| Crystal | Symmetry | System | observed | Functional | Remark | Result |
|---|---|---|---|---|---|---|
| L12 PtNi3 | Pm-3m | (111) surface, 4.2 Å film | - | LDA | - | D(E) averaged from about 0.2 eV below to about 0.2 eV above E_F 1.837 states/eV per atom; spin polarisation of the electronic states near the Fermi level -77.33 %; maximum local spin moment 0.738 μB |
| YTh3 | Pm-3m | (111) surface, 8.6 Å film | - | r2SCAN | - | D(E) averaged from about 0.2 eV below to about 0.2 eV above E_F 1.431 states/eV per atom |
| fluorite-type CoSi2 | Fm-3m | neutral Co vacancy, 24-atom cell, Co-rich | - | LDA | - | E_f 2.55 eV |
| CoNi₄Si₁₀ | Immm, no. 71 | neutral v_Si center (next to 1 Co and 3 Ni), 30-atom supercell | - | PBE | - | D(E) averaged from about 0.4 eV below to about 0.4 eV above E_F 0.250 states/eV per atom |
| SnSiO₄ | P2₁, no. 4 | (100) surface plane, 9.3 Å thick | - | PBE | - | electron affinity 5.63 eV |
| Ge₄Si | C2/m, no. 12 | neutral Si_Ge center (site 4 of 4), 30-atom simulation cell, Si-rich chemical potentials | - | r2SCAN | doubtful: it includes the strain energy of another functional's geometry | E_f 0.10 eV |
| rocksalt BaTe | - | S_Te center, substitution level 1/16 | - | r2SCAN | - | cell parameter a 7.027 Å; ⟨d⟩ from the doped site to its 6 NNs 3.371 Å; change in average atomic volume -1.585 % |
| FeCo | - | slab cut parallel to the (110) plane, roughly 10 Å in thickness, outermost Co sites occupied by Ru | - | r2SCAN | - | E_vac − E_F 5.06 eV |
| Ge₂S₃Se | P1, no. 1 | - | - | PBEsol | - | static k value 9.8 |
| BaSr | Pm3̄m, no. 221 | - | - | PET-MAD-S 1.6 (machine-learned potential) | - | θ_D from elastic constants 88.58 K |
| GeSi3C3Sn | R3m | - | - | SevenNet-0 (machine-learned potential) | - | volume per atom 14.1 Å³/atom |
| HfZrTiN₃ | P3m1, no. 156 | neutral Ti_Hf center, 24-atom supercell | - | r2SCAN | - | D(E) averaged from about 0.4 eV below to about 0.4 eV above E_F 0.366 states/eV per atom |
| zincblende HgSe | F4̄3m, no. 216 | (110) surface plane, 20.0 Å thick | - | Stillinger-Weber (force field) | - | surface energy γ 0.53 J/m² |
| ZrNb₃C₄ | R3̄m, no. 166 | - | - | PBEsol | - | cell parameter a 3.181 Å; lattice constant c 31.22 Å |
| HfSe₂ | P6₃/mmc, no. 194 | - | - | PBE+D3(BJ) | - | volume per atom 24.1 Å³/atom |
| ZrPtSe₄ | - | ultrathin sheet | - | PBE | - | electron affinity 4.67 eV |
| MgCd₂SeTe₂ | P3m1, no. 156 | (112̄0) surface plane, 6.8 Å thick | - | LDA | doubtful: it includes the strain energy of another functional's geometry | surface energy γ 0.40 J/m² |
| CuAlO2 | Pna21 | (100) surface, 5.2 Å film | - | PBEsol | - | electron affinity 3.76 eV |
| BaTaNO2 | P4/mmm | - | - | MACE-MPA-0 (machine-learned potential) | - | E_form -2.42 eV per atom |
| Sn₂Ge₂SSe₃ | Pm, no. 6 | ultrathin sheet, 1-layer | - | HSE06@PBE | doubtful | E_vac − E_VBM 4.94 eV |
| wurtzite SiC | - | (101̄0) surface plane, H-terminated 13.3 Å slab | - | HSE06@PBE | - | E_vac − E_VBM 5.54 eV |
| BiAs3Sb4Se6Te6 | Pm | - | - | PBE+D3(BJ) | - | volume per atom 27.4 Å³/atom |
| inverse perovskite LiBaF₃ | - | - | a = 3.995 Å | r2SCAN | - | cell parameter a 3.982 Å |
| TaMoN₂ | P3̄m1, no. 164 | P_N center (site 2 of 2), dopant: P, 4.17% | - | PBE | - | cell parameter a 5.842 Å; lattice constant c 5.803 Å; ⟨d⟩ from the doped site to its 6 NNs 2.364 Å; change in average atomic volume 2.209 % |